Within GGA-PBE, CuPt-ordered In$_2$AsSb is found to have a density of 5.369 g/cm³, a mean distance to the nearest neighbour of 2.729 Å, a lattice constant a of 4.533 Å, a lattice constant c of 22.23 Å and a mean distance from the In site to its 4 nearest neighbours of 2.778 Å.

Within GGA-PBE, Li$_2$VO$_3$ in Cc (collinear AFM, moments changing sign from one (100) plane to the next) is found to have a net moment of 0.00 μB per atom.

SnSi$_3$O$_8$ in Fmm2 was studied in r2SCAN meta-GGA, where its calculated smallest direct gap equals 4.015 eV.

Within GGA-PBEsol, WMn in R$\bar{3}$m (remark: not the ground state; doubtful: it includes the strain energy of another functional's geometry) is found to have an energy relative to the Cmmm structure of 256.1 meV/atom.

In experiments on AlAs (F-43m), the volume is 22.67 Å³/atom (diffraction). wurtzite AlAs was studied in r2SCAN meta-GGA, where its volume equals 23.0 Å³ per atom.

sillimanite (Al$_2$SiO$_5$) in Pnma (+2% uniaxial strain parallel to [001]) was studied in rigid-ion Morse (force field), where its energy relative to the unstrained cell equals 3.119 meV/atom and its uniaxial stress, positive in tension equals 5.015 GPa.

Within MACE-MPA-0 (machine-learned potential), InPbSi in P6$_3$/mmc is found to have a volume of 25.5 Å³ per atom.

Mn$_3$Cu$_3$ZnAl$_5$ in P4mm was studied in MACE-MPA-0 (machine-learned potential), where its volume equals 13.2 Å³ per atom.

Within GGA-PBEsol, IrCu$_2$Al$_6$ in P2/m is found to have a density of states within about 0.2 eV of the Fermi level of 0.332 states/eV per atom.

Within GGA-PBE, GaIn$_3$O$_6$ in Cm is found to have a volume of 13.3 Å³ per atom.

Within PET-OMat-S (machine-learned potential), FeCo$_2$Cu in P4/mmm is found to have a volume of 11.3 Å³ per atom.

MgPb$_4$S$_3$Se$_2$ in Cm (+3% [001]/[010] shear strain) was studied in GGA-PBEsol, where its hole mass (harmonic mean over directions) equals 0.211 m_e.

Within MACE-MPA-0 (machine-learned potential), Ga$_3$As$_2$Sb in P3m1 is found to have a shear modulus (Hill average) of 26.38 GPa, a Young's modulus (Hill average) of 67.64 GPa, an elastic constant C11 of 92.79 GPa, an elastic constant C12 of 32.82 GPa, an elastic constant C13 of 26.81 GPa and an elastic constant C33 of 106.9 GPa.

A two-dimensional crystal of NiBrI was studied in WC, where its largest spin moment on one atom equals 1.296 μB.

Within GGA-PBE, TiNbCo$_4$ in F$\bar{4}$3m is found to have a density of states within about 0.2 eV of the Fermi level of 1.504 states/eV per atom and a largest spin moment on one atom of 0.004 μB.

MnFe$_6$Ni in P4/mmm was studied in MACE-MPA-0 (machine-learned potential), where its shear modulus (Hill average) equals 73.23 GPa, its Young's modulus (Hill average) equals 190.7 GPa, its elastic constant C11 equals 294.6 GPa, its elastic constant C12 equals 51.78 GPa, its elastic constant C13 equals 140.3 GPa and its elastic constant C33 equals 190.8 GPa.